Calculated properties

At the LDA level, In₂GaP₃ (Cm) (ordered P1 structure) shows a volume of 23.0 Å³ per atom.
At the PBEsol level, Cr₄MnFeB₄ (P4/m) (under uniaxial strain of +1.5% in the [001] direction) shows a volume of 8.6 Å³ per atom.
At the MACE-MPA-0 (machine-learned potential) level, AuAgIn₃ (C2) shows a volume of 24.2 Å³ per atom.
According to PET-MAD-S 1.6+D3(BJ) (machine-learned potential), ordered In₀.₅Ga₀.₅P₀.₅As₀.₅ (Pmn2₁) ((001) in-plane biaxial strain of -1%) has a volume of 23.6 Å³ per atom.
At the r2SCAN level, HfTi₂NiSi₄ (Pm) ((100) in-plane biaxial strain of +1.5%) shows a volume of 15.5 Å³ per atom.
According to PET-OMat-S (machine-learned potential), L12 ScAl3 (Pm-3m) (-1.5% biaxial strain in the (001) plane) has a volume of 16.9 Å³ per atom.
According to r2SCAN, ordered HfGe₀.₅Si₀.₅O₄ (C2/m) has a volume of 10.5 Å³ per atom.
At the non-SCC DFTB (tight binding) level, SiO₂ (Ima2) (under uniaxial strain of -1% in the [100] direction) shows a volume of 16.8 Å³ per atom. Experimentally, unstrained SiO2 (P3221) has a volume of 12.54 Å³/atom (diffraction).
According to GFN1-xTB (tight binding), TiV₂WN₄ (Pmm2) ((001) in-plane biaxial strain of -1.6%) has a volume of 7.9 Å³ per atom.
According to r2SCAN, rock-salt NbC (Fm-3m) has a volume of 11.2 Å³ per atom. In the lab, it shows a volume of 11.16 Å³/atom (diffraction).
At the MACE-MPA-0 (machine-learned potential) level, ZrNb3O8 (C222) shows a volume of 13.3 Å³ per atom.
According to PBEsol+D3(BJ), ordered HgSe₀.₅S₀.₅ (P4̄m2) has a volume of 26.5 Å³ per atom.